| formula | symmetry | system | experimental value | functional | remark | result |
|---|---|---|---|---|---|---|
| ZrGeSi2O8 | P3m1 | - | - | LDA | doubtful: it includes the strain energy of another functional's geometry | formation energy per atom -2.73 eV/atom |
| rock-salt BaSe | Fm-3m, #225 | - | smallest direct gap = 3.66 eV (NaCl type, single crystal, 2 K, direct gap at X point) | rev-vdW-DF2 | - | calculated direct band gap 2.071 eV |
| Zr2Fe3Ge | P6_3/mmc, #194 | - | - | PBE | - | average DOS within approximately ±0.4 eV of the Fermi level 0.636 states/eV per atom; DOS spin polarization near E_F -6.76 %; largest atomic spin magnetic moment 1.766 μ_B |
| Li | Fm-3m, #225 | - | Li (bcc, Im-3m): Poisson's ratio = 0.36 (298 K) | PBE | - | elastic constant C44 11.32 GPa; Poisson's ratio from the Hill-averaged bulk and shear moduli 0.322 |
| 2H-WSe2 | - | -3% biaxial strain in the (0001) plane | unstrained WSe2 (P63/mmc): volume = 20.26 Å³/atom (diffraction) | MACE-MPA-0+D3(BJ) (machine-learned potential) | - | V/N 19.7 Å^3/atom |
| B1 PbS | - | - | shear modulus = 34.3 GPa (isotropic-solid value), Young's modulus = 83.3 GPa (galena, isotropic mean value for mineral), C11 = 126.1 GPa (rock salt, 300 K), C12 = 29.8 GPa (300 K), C44 = 24.8 GPa (galena, single crystal, 298 K) | AM05 | - | Hill shear modulus 33.33 GPa; Hill Young's modulus E_H 84.22 GPa; elastic constant C11 145.9 GPa; elastic constant C12 16.07 GPa; elastic constant C44 20.59 GPa |
| Mg3Zn4O7 | R3m, #160 | R3m order with 43% unlike pairs | - | rigid-ion Morse (force field) | - | V/N 11.8 Å^3/atom |
| Na4Au2CSe | Amm2, #38 | - | - | PET-OMAD-S (machine-learned potential) | - | K_0 37 GPa |
| cubic perovskite PbSnO3 | - | - | - | PBEsol | - | average nearest-neighbour interatomic distance 2.206 angstrom; a-axis length 4.075 angstrom; ⟨d⟩ from the Sn site to its 6 NNs 2.038 angstrom |
| LaYScAlO6 | R3, #146 | - | - | r2SCAN | - | calculated direct band gap 5.095 eV |
| WPI | P-6m2 | - | - | MACE-MPA-0 (machine-learned potential) | doubtful: it includes the strain energy of another functional's geometry | formation energy per atom 0.31 eV/atom |
| Fe3Ag3Se4 | Cm, #8 | - | - | PET-OMat-S (machine-learned potential) | - | softest optical mode frequency at q = 0 (negative if unstable) 36.14 cm-1 |